DFT results

Compound, Symmetry, System, experiment, Functional, Remark, Result
La₃NbO₇ (lanthanum niobium oxide), Cmcm, "calcium substituting for lanthanum (4-fold site), 16.7% Ca-doped", -, r2SCAN meta-GGA, -, net spin moment of the cell 1 μB; largest spin moment on one atom 0.140 μB
ScAg₂InO₄ (scandium silver indium oxide), P3̄m1, "(101̄0) face, 14.0 Å thin film", -, r2SCAN meta-GGA, -, surface energy 0.84 J/m2
Ni₃Si₂Ge₂, Cm, -, -, DFT-LDA, -, density of states within about 0.4 eV of the Fermi level 0.343 states/eV per atom
Rh-Cu-Al compound RhCu₄Al₅, P4/m, "(1 1 0) face, 18.6 Å thin film", -, vdW-DF-C09, doubtful: it includes the strain energy of another functional's geometry, surface energy 2.04 J/m2
Cd2Mg3ZnO6, Cm, -, -, SCAN+rVV10, -, electron effective mass 0.28 m_e
RhCo, I41/amd, "(100) surface, 3.6 Å film", -, r2SCAN meta-GGA, -, magnetic moment 1.64 μB/atom
Be2ZnCd2SSe4, Cm, -, -, PET-OMat-S (machine-learned potential), -, volume 22.4 Å³/atom
La-In-Al compound LaInAl, P6̄m2, -, -, vdW-DF3-opt1, doubtful: it includes the strain energy of another functional's geometry, formation energy -0.50 eV/atom
Cs₃Bi₂Cl₉ (cesium bismuth chloride), P321, "lead substituting for bismuth, 1 out of 4", -, PBEsol+D3(BJ), -, net spin moment of the cell 1 μB; largest spin moment on one atom 0.188 μB
Pd3Cu5, Cmmm, -, -, SG4, -, density of states within about 0.4 eV of the Fermi level 0.570 states/eV per atom
FeGe₂ (iron germanide), -, "film, in (100) orientation,, t ≈ 9 Å, outermost Ge atoms replaced with Pb", -, DFT (PBEsol), -, work function 3.90 eV
kesterite MgCu₂SnSe₄, -, "sulfur substituting for selenium, 1 out of 16", -, DFT (PBEsol), -, computed gap between filled and empty levels 0.000 eV
MgCdTe2, Pmc21, "(110) surface, 4.0 Å film", -, HSE12s, -, ionization potential 6.09 eV
Y₉In₃O₂ (yttrium indium oxide), P3̄m1, "neutral vacant oxygen site, 28-atom supercell", -, DFT (PBEsol), -, density of states within about 0.4 eV of the Fermi level 0.862 states/eV per atom
Ta3Pd, Cmmm, "(100) surface, 5.2 Å film", -, r2SCAN meta-GGA, -, surface energy 2.73 J/m2
BaEu₃Ti₄O₁₀ (barium europium titanium oxide), I4/mmm, -, -, HSE06 hybrid DFT, doubtful: it includes the strain energy of another functional's geometry, energy of mixing from Ba2Ti2O5 and Eu2Ti2O5 in the P4/mmm structure 18.81 meV/atom
In2Si2O7, C2/m, -, -, r2SCAN+rVV10, -, computed widest gap near the Fermi level 3.630 eV; computed gap between filled and empty levels 3.630 eV
KF, Pm-3m, "(110) surface, 6.7 Å film", "bulk KF (rock-salt, Fm-3m): band gap 11.0 eV (approximate)", HSE06 hybrid DFT, -, computed smallest direct gap 6.218 eV
Ca-Ga compound CaGa₄, I4/mmm, -, -, r2SCAN meta-GGA, -, formation energy -0.42 eV/atom
Rb₂PbGe₂Se₄, C2/m, -, -, HSE06 hybrid DFT, -, computed band gap 1.23 eV
Ta4AuSiC2, P-6m2, -, -, DFT (PBEsol), -, bulk modulus 235 GPa
eitelite Na₂MgC₂O₆, -, -, "a = 4.942, c = 16.406 Å (diffraction)", r2SCAN meta-GGA, -, lattice constant a 4.924 Å; lattice constant c 16.17 Å
V4MnMo3, Im-3m, -, -, DFT (PBEsol), -, density of states within about 0.4 eV of the Fermi level 0.692 states/eV per atom; energy of mixing from VMo and VMn in the Pm-3m structure 37.00 meV/atom
rock-salt MgSe, Fm3̄m, "tellurium substituting for magnesium, 1 out of 27", -, MACE-MPA-0 (machine-learned potential), -, substitution energy 4.46 eV
Ir-Pb compound IrPb₄, P4/nbm, -, -, PET-MAD-S 1.6 (machine-learned potential), -, elastic constant C44 17.12 GPa; highest zone-centre vibration of the computed cell 106.3 cm⁻¹; Poisson's ratio (Hill average) 0.310; longitudinal speed of sound in a polycrystal 2.393 km/s; transverse speed of sound in a polycrystal 1.256 km/s; elastic Debye temperature 139.5 K
Sr-Ca-Zn compound Sr₅CaZn₄, P4/mmm, "(1 1 0) face, 8.2 Å thin film", -, r2SCAN+D3(BJ)-ATM, -, density of states within about 0.2 eV of the Fermi level 0.873 states/eV per atom
Fe-Ir-Sn compound Fe₆IrSn, C2/m, -, -, r2SCAN meta-GGA, -, density of states within about 0.4 eV of the Fermi level 0.535 states/eV per atom; spin polarisation near the Fermi level -33.36 %; largest spin moment on one atom 3.066 μB
Zr₄TaC₄ (zirconium tantalum carbide), I4/m, "(1 0 0) face, 7.3 Å thin film", -, HISS, -, computed band gap 0.00 eV
MgCdB₄ (magnesium cadmium boride), Pmmm, -, -, HSE06 hybrid DFT, -, computed band gap 0.00 eV
Sc-Rh-Ga compound ScRhGa₅, P4/mmm, -, -, r2SCAN meta-GGA, -, density of states within about 0.4 eV of the Fermi level 0.280 states/eV per atom
Be₃HgTe₂S₂, Cmm2, -, -, WC, -, bulk modulus 66 GPa
LaCuO₃ (lanthanum copper oxide), Pbcm, "(0 1 0) face, 6.3 Å thin film", -, WC, -, electron affinity 4.08 eV